TlSe-type In0.5Ga0.5Te [I4/mcm] | r2SCANh | computed width of the largest electronic gap close to E_F 0.443 eV | computed electronic gap between occupied and empty levels 0.443 eV
Sr3Fe3Si2NbO14 [P321] | HSE06 (remark: not the ground state) | computed width of the largest electronic gap close to E_F 3.741 eV | computed electronic gap between occupied and empty levels 3.741 eV | largest on-site spin moment 4.011 Bohr magnetons; vs expt.: ordered moment = 3.87 μB (for Fe, 1.8 K, neutron powder diffraction)
ilmenite-type LiNbO3 [R-3], lanthanum on the niobium site, 1-in-8 replacement | PBEsol | computed width of the largest electronic gap close to E_F 3.511 eV | computed electronic gap between occupied and empty levels 3.511 eV; vs expt.: undoped LiNbO3 (R3c): band gap = 4.0 eV (approximate value)
Ag2AlBS4 [I-4] | PBEsol | computed width of the largest electronic gap close to E_F 2.008 eV | computed electronic gap between occupied and empty levels 2.008 eV
InAl3AsSb3 [Pm], Ga substituting for Al (next to 1 As and 3 Sb), 1 in 12 | evGW0@r2SCAN | computed width of the largest electronic gap close to E_F 0.843 eV | computed electronic gap between occupied and empty levels 0.843 eV
Ge2Bi3SbTe8 [P1], neutral Ge-on-Te antisite (site 8 of 8), 28-atom cell | HSE06 | computed width of the largest electronic gap close to E_F 0.546 eV | computed electronic gap between occupied and empty levels 0.000 eV
Cu3NbS2Te2 [Cmm2] | SG4 | computed width of the largest electronic gap close to E_F 0.963 eV | computed electronic gap between occupied and empty levels 0.963 eV
scheelite-type LuVO4, iridium on the vanadium site, 1-in-4 replacement | CAM-B3LYP | computed width of the largest electronic gap close to E_F 5.018 eV | computed electronic gap between occupied and empty levels 5.018 eV | total spin magnetic moment of the cell 2 Bohr magnetons | largest on-site spin moment 1.191 Bohr magnetons; vs expt.: LuVO4 (I41/amd): optical gap = 3.76 eV (at an unstated temperature, by optical absorption, on a single crystal)
SrAl4O7 [C2/c], Se substituting for Al (site 1 of 2), 1 in 8 | LDA (remark: doubtful) | computed width of the largest electronic gap close to E_F 1.393 eV; vs expt.: SrAl4O7 (C2/c): optical gap = 5.11 eV (powder, doped with 15% Dy3+, combustion synthesis, UV absorption)
LiAgGa2S4 [I-4] | DD-PBE0 | computed width of the largest electronic gap close to E_F 3.279 eV | computed electronic gap between occupied and empty levels 3.279 eV
Mg2HgZn3Te6 [P3m1] | HSE06 | computed width of the largest electronic gap close to E_F 1.462 eV | computed electronic gap between occupied and empty levels 1.462 eV
Ba2Ca2PBiO [I4mm], neutral vacancy on the barium sublattice (14-fold site), calculated in a cell of 35 atoms | DD-r2SCANH | computed width of the largest electronic gap close to E_F 0.903 eV | largest on-site spin moment 0.173 Bohr magnetons